Computed values

Task: estimate the r2SCAN+rVV10 result for La6PtP2Se3 (C2/m, #12).
Answer: electrons per atom (filled shells, P 3p) 3.8, band centre from the Fermi level (filled shells, P 3p) -2.53 eV, electrons per atom (filled shells, Se 4p) 4.5 and band centre from the Fermi level (filled shells, Se 4p) -4.02 eV

Q: What does DFT (r2SCAN) give for SrInAl (Ima2, #46)?
A: The interband ε2 (3 eV) is 17 and the interband ε2 (5 eV) is 3.5.

Q: What does r2SCAN+rVV10 give for BaCdOTe (P63mc, #186)?
A: The field gradient Vzz (Ba) is 15.9 ×10²¹ V/m², the field gradient's asymmetry (Ba) is 0.00, the quadrupole coupling size (Ba) is 90.5 MHz, the highest NQR line (Ba) is 45.3 MHz, the field gradient Vzz (Cd) is -10.4 ×10²¹ V/m² and the field gradient's asymmetry (Cd) is 0.00.

Task: estimate the DFT (r2SCAN) result for MnRu2Ir5 (I4/mmm, #139).
Answer: net magnetic moment 0.31 μB/atom

Q: What does r2SCAN+rVV10 give for Tb6Br7 (C2/m, #12)?
A: The formation energy is -1.53 eV/atom.

Task: estimate the DFT (r2SCAN) result for Nb (Fddd).
Answer: volume 18.4 Å³/atom
Measurements on Nb (Im-3m) find a volume of 17.98 Å³/atom (diffraction).

Task: estimate the DFT (r2SCAN) result for C10H24N2O4 (C2/m, #12).
Answer: r2SCAN gap without the coupling 4.08 eV

Q: What does DFT (r2SCAN) give for K2BeSi4O10 (P21/c, #14)?
A: The distance to the next valence band is 0.00 eV.

Task: estimate the DFT (r2SCAN) result for dysprosium oxysulfate (Dy2O2(SO4)) (C2/c, #15).
Answer: shear modulus 55.0 GPa, Young's modulus 146 GPa, Poisson ratio 0.32, density 7.16 g/cm³, hydrostatic bulk modulus 137 GPa and universal anisotropy index 0.61

Task: estimate the r2SCAN+rVV10 result for Rb2SeBr4Cl2 (I4/mmm, #139).
Answer: distance to the next valence band 0.21 eV

Q: What does r2SCAN + SOC give for indium(III) sulfide (In2S3) (R-3, #148)?
A: The r2SCAN gap with the coupling is 1.01 eV.
In the lab, In2S3 (I41/amd) shows a band gap of 2.12 eV (powder, optical characterisation).

Task: estimate the DFT (r2SCAN) result for MgCoAl4 (Pmma).
Answer: nearest neighbours (Co–Al) 2.32 Å and nearest neighbours (Mg–Co) 2.60 Å

Task: estimate the DFT (r2SCAN) result for MgIr2B2 (I4/mmm).
Answer: mean interband ε2 from 800 to 2500 nm 9.8

Q: What does hybrid DFT (HSE06) give for WO(P2O7) (C2/m, #12)?
A: The calculated least direct gap is 3.62 eV, the calculated band gap with spin-orbit coupling is 3.61 eV and the calculated least direct gap with spin-orbit coupling is 3.61 eV.

Task: estimate the DFT (r2SCAN) result for Ni6GaSi (P4/mmm).
Answer: permittivity at 633 nm (ε1) -14 and permittivity at 633 nm (ε2) 27

Q: What does DFT (r2SCAN) give for CrMn6P4 (P-6m2, #187)?
A: The states at the Fermi level per eV per atom of its element (Cr 3d) is 0.26, the states at the Fermi level per eV per atom of its element (Mn 3d) is 0.46 and the states at the Fermi level per eV per atom of its element (P 3p) is 0.11.

Task: estimate the r2SCAN+U result for Cr(OH)3 (R-3, #148).
Answer: hole mass (in the ab plane) 8.7 m_e and hole mass (along c) 7.5 m_e

Task: estimate the r2SCAN+rVV10 shifted to the HSE06 gap result for EuICl (Pnma, #62).
Answer: refractive index at long wavelengths 2.00, electronic permittivity 3.99, refractive index at 589 nm 2.05, birefringence at long wavelengths 0.030, birefringence at 589 nm 0.035 and Abbe number 25

Q: What does DFT (r2SCAN) give for Cs2Mg3ScF12 (R-3m)?
A: The Curie temperature is 51 K, the mean field temperature is 113 K, the Curie Weiss temperature is 113 K and the magnon bandwidth is 663 meV.

Task: estimate the r2SCAN+rVV10 result for Na3EuBr6 (R3, #146).
Answer: effective density of valence states at 300 K 4.7e+19 per cm³, distance to the next valence band of its spin 0.01 eV and distance to the valence top of the other spin 0.24 eV

Q: What does DFT (r2SCAN) give for LiLa2Ge4Si2 (Cmmm, #65)?
A: The width of hyperbolic range is 0.00 eV and the mean interband ε2 from 800 to 2500 nm is 41.

Q: What does DFT (r2SCAN) give for Ce2EuSi2S8 (Cc, #9)?
A: The electrons per atom (filled shells, Si 3p) is 2.2, the electrons per atom (filled shells, S 3p) is 4.6 and the band centre from the valence band top (filled shells, S 3p) is -4.09 eV.

Q: What does DFT (r2SCAN) give for Co4MnSe8 (F-43m)?
A: The field gradient Vzz (Co) is -0.62 ×10²¹ V/m², the field gradient's asymmetry (Co) is 0.00, the quadrupole coupling size (Co) is 6.25 MHz, the highest NQR line (Co) is 1.34 MHz and the field gradient Vzz (Mn) is 0.00 ×10²¹ V/m².

Task: estimate the DFT (r2SCAN) result for Ho5Pd2In4 (Pbam, #55).
Answer: states at the Fermi level 0.58 per eV per atom